Calculated properties

HISS gives the (001) surface of NaRuBi2O6 (space group P21/c) (16.0 Å film) (remark: not the ground state; doubtful: this k-mesh is coarse for a metal) an ionisation energy of 5.68 eV.

r²SCAN predicts that the (001) face of Mo-Ru-Al compound MoRu6Al5 (space group Immm, orthorhombic) (slab thickness = 6.3 Å) has an E_vac − E_F of 4.70 eV.

GGA-PBEsol gives the (001) face of Rb2CdF4 (rubidium cadmium fluoride) (space group I4/mmm, tetragonal) (slab thickness = 20.7 Å) an ionisation energy of 5.77 eV.

r²SCAN gives Ti6PdIn (space group Pm-3) an a-axis lattice constant of 5.133 Å.

MS-PBEl gives tantalum on the molybdenum site (TaMo) in scheelite-type SrMoO4 (space group I4_1/a, tetragonal) (on 1 of 4 sublattice sites) (remark: doubtful: it includes the strain energy of another functional's geometry) a substitution energy of 0.26 eV.

optB86b-vdW predicts that Mg substituting for Zn in ZnO2 (space group Pa-3) (6.25% Mg) has a computed widest gap in the density of states around E_F of 2.474 eV and a computed HOMO-LUMO energy gap ΔE_HL of 2.474 eV. Measurements on ZnO2 (Pa-3) find a band gap of 4.6 eV (nanostructure, optical absorption).

r²SCAN predicts that the neutral iron vacancy (VFe) in CsFe2S3 (cesium iron sulfide) (space group C2/m, monoclinic) (24-atom supercell) has a computed widest gap in the density of states around E_F of 0.477 eV and a computed HOMO-LUMO energy gap ΔE_HL of 0.054 eV.

r²SCAN gives Fe3Ga (space group I4/mmm) (remark: doubtful: it relaxed to a cell whose proportions differ from the given one's by over 8%) an average volume per atom of 12.1 A^3/atom. In experiments on Fe3Ga (Pm-3m), the volume is 12.67 Å³/atom (diffraction).

GGA-PBEsol gives CsHg2GaSe4 (cesium mercury gallium selenide) (space group I222, orthorhombic) an average volume per atom of 31.4 A^3/atom.

MACE-MPA-0 (machine-learned potential) gives the Sc-Pt-Au compound ScPt4Au (space group F-43m, cubic) a polycrystalline shear modulus in the Voigt-Reuss-Hill approximation of 57.17 GPa, a Hill-averaged Young's modulus of 154.5 GPa, a C11 of 227.3 GPa, a C12 of 145.9 GPa, a C44 of 71.82 GPa and a max. Γ phonon freq. (computed cell) of 242.0 cm-1.

GGA-PBEsol predicts that the (0001) face of Ni3Ge2 (nickel germanide) (space group R-3m, rhombohedral) (slab thickness = 18.3 Å) has an E_vac − E_F of 4.78 eV.

r²SCAN predicts that the (010) face of Sr2ZrO4 (strontium zirconium oxide) (space group Pbam, orthorhombic) (slab thickness = 5.1 Å) has a surface formation energy of 1.31 J m⁻².

PET-OMAD-S (machine-learned potential) gives the (001) face of Ta-W-Ru compound Ta3WRu2 (space group Imma, orthorhombic) (slab thickness = 13.4 Å) a surface formation energy of 2.96 J m⁻².

r²SCAN gives phosphorus on the selenium site (PSe) in ZrGaSe (zirconium gallium selenide) (space group P4/nmm, tetragonal) (on 1 of 8 sublattice sites) a density of electronic states g(E) within roughly 0.4 eV on either side of the Fermi level of 0.389 states/eV per atom.

DFT-LDA gives the (100) face of Mg-Pd-Ga compound MgPdGa (space group Pnma, orthorhombic) (slab thickness = 11.6 Å) a density of electronic states g(E) within roughly 0.2 eV on either side of the Fermi level of 0.396 states/eV per atom.

GGA-PBEsol predicts that tantalum on the titanium site (TaTi) in Zr-Ti-Ga compound Zr2TiGa2 (space group C2/m, monoclinic) (on 1 of 7 sublattice sites) has a density of electronic states g(E) within roughly 0.4 eV on either side of the Fermi level of 0.946 states/eV per atom.